{"formula": "Ga4V2O9", "sg": "P-3c1", "xc": "r²SCAN+U", "magnetic moment per atom [Bohr magnetons per atom]": 0.00}
{"formula": "Cu2ZnSiTe3S", "sg": "Cm", "xc": "r²SCAN+rVV10", "a-axis lattice thermal conductivity at room temperature (r2SCAN, phonon BTE) [W/mK]": 6.56, "component of the lattice thermal conductivity tensor along b at room temperature (DFT-r2SCAN, BTE) [W/mK]": 6.80, "c-axis κ_lat at room temperature from first-principles Boltzmann transport (r²SCAN) [W/mK]": 6.25, "r2SCAN BTE mean free path Λ50 at 50% thermal conductivity accumulation at room temperature [nm]": 119.8, "isotopically pure average lattice thermal conductivity at room temperature (r2SCAN, BTE) [W/mK]": 6.54, "4ph scattering rate Γ_4ph normalised by the total rate for heat-carrying modes at room temperature (BTE with r2SCAN force constants) [%]": 12.8}
{"formula": "KSbO3", "sg": "R-3", "xc": "DFT (r2SCAN)", "average volume per atom [Å^3/atom]": 15.4, "experiment": "volume = 15.11 Å³/atom (diffraction)"}
{"formula": "Sc4ZrN4", "sg": "Cm", "case": "spin-orbit: if heavy", "xc": "linear response in r²SCAN", "λep": 0.33}
{"formula": "Mg4CdTe5", "sg": "P3m1", "xc": "r²SCAN+rVV10", "heat of formation [eV per atom]": -0.93}
{"formula": "Ca2Pd3O8", "sg": "C2/m", "case": "temperature: 300, mass of: Ca, mass: 112.4", "xc": "Boltzmann equation in r²SCAN+U, with Ca's mass set to 112.4", "Tr(κph)/3 at room temperature from the phonon Boltzmann equation at the r2SCAN+U level, with one atomic species assigned a different mass [W/mK]": 13.69, "lattice thermal conductivity along the most conductive direction at room temperature from the Boltzmann transport equation (r2SCAN+U, atomic mass of one element changed) [W/mK]": 15.39, "r2SCAN+U BTE phonon thermal conductivity κph in the direction of poorest heat conduction at room temperature, with one element's atomic mass changed [W/mK]": 10.51, "κL,max/κL,min at room temperature with the mass of one element modified (r²SCAN+U, BTE)": 1.47, "average κL without isotope scattering at room temperature (r2SCAN+U BTE, one element's mass changed) [W/mK]": 14.04, "mean phonon Γ/ω at room temperature (r2SCAN+U BTE, atomic mass of one species altered) [%]": 0.72}
{"formula": "gamma-Ca2GeO4", "xc": "perturbation theory (r²SCAN)", "AMSET input high-frequency relative permittivity": 3.0}
{"formula": "NiSO4 (011) surface", "sg": "Cmcm", "xc": "r²SCAN+U", "surface energy per unit area [J/m²]": 0.66}
{"formula": "SrHf3N4", "sg": "P6_3/mmc", "case": "wavelength: 633, thickness: 10", "xc": "PBEsol, from the optical spectrum", "Drude plasma energy ħω_p [eV]": 4.72}
{"formula": "Sr3La(CN2)2F5", "sg": "Cm", "xc": "HSE06+D3", "calculated Eg (direct) [eV]": 5.72, "D_calc [g/cc]": 4.55, "E_compound − E_competing phases [meV atom⁻¹]": 1}
{"formula": "Fe7Al3", "sg": "C2/m", "xc": "r²SCAN+rVV10", "average volume per atom [Å^3/atom]": 12.2}
{"formula": "Ba5Nb2O9(O2)", "sg": "C2/c", "xc": "hybrid DFT (HSE06)", "calculated bandgap [eV]": 4.23}
{"formula": "RaCu(AsO4)F", "sg": "P2_12_12_1", "xc": "r²SCAN+U", "remark": "without scattering by spins", "r2SCAN+U phonon thermal conductivity in the a direction at room temperature from Boltzmann transport theory [W/mK]": 1.16, "lattice thermal conductivity along the b axis at room temperature (BTE, r2SCAN+U) [W/mK]": 1.61, "phonon thermal conductivity in the c direction at room temperature from the BTE with r2SCAN+U force constants [W/mK]": 1.64, "lattice thermal conductivity along the most conductive direction at room temperature (BTE, r2SCAN+U) [W/mK]": 1.64, "average κL at room temperature without isotope scattering (r2SCAN+U, phonon BTE) [W/mK]": 1.48}
{"formula": "MnNi6As", "sg": "P4/mmm", "case": "(100) surface", "xc": "r²SCAN+rVV10", "work function Φ [eV]": 4.58}
{"formula": "Fe2SiO4 spinel", "xc": "r²SCAN+U, quasi-harmonic to first order", "orientation-averaged CLTE at room temperature calculated with r²SCAN+U [×10⁻⁶ K⁻¹]": 6.5, "mean linear thermal expansion coefficient from 300 to 1000 K calculated with r2SCAN+U [×10⁻⁶ K⁻¹]": 7.9, "Grüneisen γ (r²SCAN+U, 300 K)": 1.28, "isochoric thermal pressure coefficient γV at room temperature from r2SCAN with a Hubbard U correction [MPa/K]": 3.80, "experiment": "Grüneisen parameter = 1.29 (spinel, thermodynamic, from measured Cp); Fe2SiO4 (Pnma): linear thermal expansion coefficient = 9.95 10⁻⁶/K (298 to 1273 K)"}
{"formula": "Nb3P (110) surface", "sg": "I-4", "xc": "DFT (r2SCAN)", "work function Φ [eV]": 3.51}
{"formula": "half-Heusler LiGaSi", "xc": "derived from AMSET without the carriers' screening of phonons (r²SCAN's bands fitted to HSE06's, with spin-orbit coupling), and from the phonons' Boltzmann equation (r²SCAN)", "dimensionless figure of merit at 600 K, optimised over electron concentration, with the phonon thermal conductivity scaled from 300 K": 0.658}
{"formula": "Ca5Ag2Bi (112) surface", "sg": "I4/mcm", "xc": "DFT (r2SCAN)", "work function Φ [eV]": 2.68}
{"formula": "MgCd3Te4", "sg": "Amm2", "xc": "r²SCAN+rVV10", "modulus of rigidity [GPa]": 13, "Young's modulus of elasticity [GPa]": 36}
{"formula": "Ta3Mo", "sg": "Immm", "xc": "DFT (r2SCAN)", "D_calc [g/cc]": 15.28, "E_compound − E_competing phases [meV atom⁻¹]": 7, "crystal binding energy relative to isolated atoms [eV per atom]": 7.49, "density of states at the Fermi energy [per eV per atom]": 0.88}
{"formula": "ZrTaSi", "sg": "Pnma", "xc": "DFT (r2SCAN)", "minimum eigenvalue of the electron-phonon resistivity tensor ρe-ph at room temperature [μΩ·cm]": 20.98}
{"formula": "magnesiochromite (MgCr2O4)", "xc": "DFT (r2SCAN)", "mean linear thermal expansion coefficient at room temperature within the full quasi-harmonic approximation (r2SCAN) [×10⁻⁶ K⁻¹]": 4.7, "absolute ratio of negative- to positive-Grüneisen mode contributions to thermal expansion at room temperature, calculated with r²SCAN [%]": 4, "experiment": "linear thermal expansion coefficient = 7.2 10⁻⁶/K (spinel, listed for 800 °C)"}
{"formula": "TaFeGe", "sg": "Pnma", "case": "(013) surface", "xc": "DFT (r2SCAN)", "work function Φ [eV]": 4.40}
{"formula": "Li2MgTiO4", "sg": "C2", "xc": "DFT (r2SCAN)", "magnetic moment per atom [Bohr magnetons per atom]": 0.00}
{"formula": "Ti2VO4", "sg": "Fdd2", "xc": "r²SCAN+U", "MFP above which phonons contribute half of κL at room temperature from the Boltzmann transport equation with r²SCAN+U [nm]": 40.3, "relative weight of four-phonon processes in the scattering of heat-conducting phonons at room temperature (r2SCAN+U Boltzmann transport) [%]": 3.0, "ratio of polycrystalline (50 nm grains) to single-crystal lattice thermal conductivity at room temperature in r2SCAN+U [%]": 53.7}
{"formula": "YPt2Al2", "sg": "P4/nmm", "xc": "DFT (r2SCAN)", "average volume per atom [Å^3/atom]": 18.2}
{"formula": "ZrSe3", "sg": "P2_1/m", "xc": "rev-vdW-DF2", "D_calc [g/cc]": 5.71, "E_compound − E_competing phases [meV atom⁻¹]": -55}
{"formula": "ν-DyBO3", "sg": "P-1", "xc": "r²SCAN0", "static dielectric constant ε0": 10.9}
{"formula": "Ga7Ge2", "sg": "P-31m", "xc": "the RPA on the rivals' mixture (on r²SCAN's orbitals)", "RPA energy with respect to decomposition products [meV atom⁻¹]": 206}
{"formula": "LaNb7O19", "sg": "P321", "xc": "r²SCAN+rVV10", "D_calc [g/cc]": 5.37, "E_compound − E_competing phases [meV atom⁻¹]": 2, "crystal binding energy relative to isolated atoms [eV per atom]": 6.97}
{"formula": "In3AlP4", "sg": "I-42m", "case": "temperature: 900, bands: hse06, carriers: holes, doping: 19", "xc": "strained cells' stresses (r²SCAN+rVV10)", "longitudinal modulus used as AMSET input [GPa]": 126}
{"formula": "BaSbO2Cl", "sg": "Cmcm", "xc": "DFT (r2SCAN)", "heat of formation [eV per atom]": -2.33}